| formula | space group | case | theory | remark | result | measured |
|---|---|---|---|---|---|---|
| delta-titanium nitride | - | - | PBE+rVV10L | - | stiffness matrix element C44 164.0 GPa; VRH Poisson's ratio 0.229; speed of sound (longitudinal, polycrystalline) 10.02 km s⁻¹; polycrystalline transverse sound velocity 5.946 km s⁻¹; elastic-constant Debye temperature TD 924.1 K | C44 163 GPa (cubic), Poisson's ratio 0.25, longitudinal speed of sound 9.4 km/s (Brillouin scattering), transverse speed of sound 5.72 km/s (Brillouin scattering), Debye temperature 636 K (B1, calorimetric, computed per mole of metal atoms only, low-temperature specific heat) |
| CoCu2Pt2 | R3m, #160 | - | PET-OMat-S (machine-learned potential) | - | stiffness matrix element C44 55.15 GPa | - |
| LiOPrS | P4/nmm, #129 | - | CHGNet 0.3.0 (machine-learned potential) | - | stiffness matrix element C44 16.90 GPa; VRH Poisson's ratio 0.341; speed of sound (longitudinal, polycrystalline) 4.337 km s⁻¹; polycrystalline transverse sound velocity 2.128 km s⁻¹; elastic-constant Debye temperature TD 275.1 K | - |
| hexagonal-diamond germanium | - | - | PET-MAD-S 1.6 (machine-learned potential) | - | stiffness matrix element C44 31.07 GPa; VRH Poisson's ratio 0.235; empirical-model Hv 5.782 GPa; speed of sound (longitudinal, polycrystalline) 4.596 km s⁻¹; polycrystalline transverse sound velocity 2.704 km s⁻¹; elastic-constant Debye temperature TD 313.6 K | Ge (Fd-3m): Poisson's ratio 0.28, longitudinal speed of sound 5400 m/s, transverse speed of sound 3.26 km/s; Ge (diamond, Fd-3m): Knoop hardness 800 kgf/mm² (298 K); Ge (phase not stated): Debye temperature 374 K (listed as high-temperature value) |
| ClHNa2 | R-3m, #166 | - | PET-OMat-S+D3(BJ) (machine-learned potential) | - | stiffness matrix element C44 18.65 GPa; VRH Poisson's ratio 0.227; speed of sound (longitudinal, polycrystalline) 5.021 km s⁻¹; polycrystalline transverse sound velocity 2.983 km s⁻¹; elastic-constant Debye temperature TD 376.6 K | - |
| BrCuILi | P3m1, #156 | - | PET-MAD-S 1.6 (machine-learned potential) | - | stiffness matrix element C44 4.08 GPa | - |
| Fe3Ru3S8 | R-3m, #166 | - | MACE-MPA-0 (machine-learned potential) | - | stiffness matrix element C44 52.91 GPa | - |
| indium arsenide | P6_3mc, #186 | in the InSb lattice | PBE+D3(BJ) | doubtful | stiffness matrix element C44 17.68 GPa; VRH Poisson's ratio 0.072; speed of sound (longitudinal, polycrystalline) 3.084 km s⁻¹; polycrystalline transverse sound velocity 2.094 km s⁻¹; elastic-constant Debye temperature TD 207.7 K | unstrained InAs (F-43m): Poisson's ratio 0.28 (polycrystal), longitudinal speed of sound 4.2 km/s, transverse speed of sound 2.35 km/s, Debye temperature 248 K |
| CdHgTe3Zn | P3m1, #156 | - | DFT-PBE | - | stiffness matrix element C44 13.18 GPa; VRH Poisson's ratio 0.323; speed of sound (longitudinal, polycrystalline) 3.021 km s⁻¹; polycrystalline transverse sound velocity 1.546 km s⁻¹; elastic-constant Debye temperature TD 158.9 K | - |
| rock-salt niobium monocarbide | - | - | DFT-PBEsol | - | stiffness matrix element C44 170.8 GPa; VRH Poisson's ratio 0.228; speed of sound (longitudinal, polycrystalline) 8.752 km s⁻¹; polycrystalline transverse sound velocity 5.194 km s⁻¹; elastic-constant Debye temperature TD 770.1 K | C44 150 GPa (rock salt, single crystal), Poisson's ratio 0.21 (fcc), Debye temperature 740 K (NaCl type, from elastic constants) |
| Al2In | P-3m1, #164 | - | PET-MAD-S 1.6 (machine-learned potential) | - | stiffness matrix element C44 7.92 GPa; VRH Poisson's ratio 0.418 | - |
| As4GaSc3 | P3m1, #156 | in the In3GaAs4 lattice | MACE-MPA-0 (machine-learned potential) | - | stiffness matrix element C44 11.39 GPa; VRH Poisson's ratio 0.398; speed of sound (longitudinal, polycrystalline) 4.382 km s⁻¹; polycrystalline transverse sound velocity 1.802 km s⁻¹; elastic-constant Debye temperature TD 199.1 K | - |
| Sc2Y2AlN5 | R3m | - | MACE-MPA-0 (machine-learned potential) | - | stiffness matrix element C44 119.7 GPa; VRH Poisson's ratio 0.237; speed of sound (longitudinal, polycrystalline) 8.298 km s⁻¹; polycrystalline transverse sound velocity 4.870 km s⁻¹; elastic-constant Debye temperature TD 698.5 K | - |
| C2Ge2PbSi3 | P3m1, #156 | - | PET-OMat-S (machine-learned potential) | - | stiffness matrix element C44 48.89 GPa; VRH Poisson's ratio 0.254; speed of sound (longitudinal, polycrystalline) 5.424 km s⁻¹; polycrystalline transverse sound velocity 3.115 km s⁻¹; elastic-constant Debye temperature TD 392.5 K | - |
| rhodium metal | Fm-3m, #225 | - | LAK | - | stiffness matrix element C44 161.6 GPa; VRH Poisson's ratio 0.248; speed of sound (longitudinal, polycrystalline) 5.840 km s⁻¹; polycrystalline transverse sound velocity 3.381 km s⁻¹; elastic-constant Debye temperature TD 458.2 K | C44 184 GPa (single crystal), Poisson's ratio 0.26 (polycrystal, 295 K), longitudinal speed of sound 6 km/s, transverse speed of sound 3.64 km/s (polycrystal), Debye temperature 480 K (low-temperature value) |
| niobium arsenide | I4_1md, #109 | - | DFT-r2SCAN | - | stiffness matrix element C44 90.13 GPa; VRH Poisson's ratio 0.267; speed of sound (longitudinal, polycrystalline) 6.131 km s⁻¹; polycrystalline transverse sound velocity 3.459 km s⁻¹; elastic-constant Debye temperature TD 440.5 K | Debye temperature 450 K (Weyl semimetal phase, single crystal, calorimetric, thermal relaxation calorimetry) |
| FeRhAsBi | P3m1 | - | PET-OMat-S (machine-learned potential) | not the ground state | stiffness matrix element C44 40.20 GPa; VRH Poisson's ratio 0.317; speed of sound (longitudinal, polycrystalline) 3.347 km s⁻¹; polycrystalline transverse sound velocity 1.732 km s⁻¹; elastic-constant Debye temperature TD 217.5 K | - |
| BaSc4Si3 | P4/mmm, #123 | - | SevenNet-l3i5 (machine-learned potential) | - | stiffness matrix element C44 28.10 GPa; VRH Poisson's ratio 0.317; speed of sound (longitudinal, polycrystalline) 5.376 km s⁻¹; polycrystalline transverse sound velocity 2.784 km s⁻¹; elastic-constant Debye temperature TD 320.7 K | - |
| NiCuAl | P3m1 | - | PET-OMat-S (machine-learned potential) | - | stiffness matrix element C44 54.80 GPa; VRH Poisson's ratio 0.328; speed of sound (longitudinal, polycrystalline) 5.529 km s⁻¹; polycrystalline transverse sound velocity 2.800 km s⁻¹; elastic-constant Debye temperature TD 403.2 K | - |
| Al4BaSi3 | P4/mmm, #123 | in the BaMg4Si3 lattice | SevenNet-l3i5 (machine-learned potential) | - | stiffness matrix element C44 5.69 GPa; VRH Poisson's ratio 0.356; speed of sound (longitudinal, polycrystalline) 3.230 km s⁻¹; polycrystalline transverse sound velocity 1.528 km s⁻¹; elastic-constant Debye temperature TD 179.8 K | - |
| Hg3Mg2S8Zn3 | P3m1, #156 | - | PET-OMAD-S (machine-learned potential) | - | stiffness matrix element C44 16.65 GPa; VRH Poisson's ratio 0.360; speed of sound (longitudinal, polycrystalline) 4.123 km s⁻¹; polycrystalline transverse sound velocity 1.928 km s⁻¹; elastic-constant Debye temperature TD 229.7 K | - |
| rutile-type silica | - | - | PET-OMAD-S (machine-learned potential) | - | stiffness matrix element C44 236.1 GPa; VRH Poisson's ratio 0.209; speed of sound (longitudinal, polycrystalline) 11.42 km s⁻¹; polycrystalline transverse sound velocity 6.923 km s⁻¹; elastic-constant Debye temperature TD 1145 K | C44 252 GPa (stishovite (rutile structure), 298 K), Poisson's ratio 0.204 (ultrasonic sound velocities), longitudinal speed of sound 11.92 km/s (stishovite, 300 K), transverse speed of sound 7.16 km/s (stishovite, 300 K), Debye temperature 1152 K (stishovite, 298 K) |
| CoNi2Pd | R3m, #160 | - | PET-OMat-S (machine-learned potential) | - | stiffness matrix element C44 71.58 GPa; VRH Poisson's ratio 0.302; speed of sound (longitudinal, polycrystalline) 5.516 km s⁻¹; polycrystalline transverse sound velocity 2.939 km s⁻¹; elastic-constant Debye temperature TD 425.6 K | - |
| Ga3InTe4 | P3m1, #156 | - | PET-OMat-S+D3(BJ) (machine-learned potential) | - | stiffness matrix element C44 11.51 GPa; VRH Poisson's ratio 0.253 | - |
| PbS4W | I4_1/a, #88 | - | PET-OMAD-S (machine-learned potential) | - | stiffness matrix element C44 11.72 GPa; VRH Poisson's ratio 0.364; speed of sound (longitudinal, polycrystalline) 3.136 km s⁻¹; polycrystalline transverse sound velocity 1.448 km s⁻¹; elastic-constant Debye temperature TD 167.2 K | - |
| H2CdO2 | P-3m1 | - | SevenNet-0+D3(BJ) (machine-learned potential) | - | stiffness matrix element C44 13.81 GPa | - |
| Hg3S2Se | R3 | - | Stillinger-Weber (force field) | - | stiffness matrix element C44 20.06 GPa; VRH Poisson's ratio 0.341; speed of sound (longitudinal, polycrystalline) 3.411 km s⁻¹; polycrystalline transverse sound velocity 1.677 km s⁻¹; elastic-constant Debye temperature TD 189.1 K | - |
| InGaS2 | P-6m2 | - | MACE-MPA-0+D3(BJ) (machine-learned potential) | - | stiffness matrix element C44 6.52 GPa; VRH Poisson's ratio 0.230 | - |
| CrN3TiV | P-3m1, #164 | - | PET-OMat-S (machine-learned potential) | - | stiffness matrix element C44 159.1 GPa; VRH Poisson's ratio 0.279; speed of sound (longitudinal, polycrystalline) 8.484 km s⁻¹; polycrystalline transverse sound velocity 4.697 km s⁻¹; elastic-constant Debye temperature TD 748.1 K | - |
| face-centered cubic silver | - | - | r2SCAN+D3(BJ) | - | stiffness matrix element C44 52.24 GPa; VRH Poisson's ratio 0.366; speed of sound (longitudinal, polycrystalline) 3.882 km s⁻¹; polycrystalline transverse sound velocity 1.785 km s⁻¹; elastic-constant Debye temperature TD 233.3 K | C44 46.1 GPa (fcc, 298 K), Poisson's ratio 0.37 (fcc, annealed), longitudinal speed of sound 3.65 km/s (isotropic), transverse speed of sound 1.6 km/s (isotropic), Debye temperature 225 K (bulk) |
| yttrium monobromide | P-3m1, #164 | in the YI lattice | rVV10 | - | stiffness matrix element C44 1.25 GPa | - |
| O2Sc2Te | I4/mmm, #139 | - | SevenNet-0 (machine-learned potential) | - | stiffness matrix element C44 17.10 GPa; VRH Poisson's ratio 0.318; speed of sound (longitudinal, polycrystalline) 4.779 km s⁻¹; polycrystalline transverse sound velocity 2.469 km s⁻¹; elastic-constant Debye temperature TD 322.7 K | - |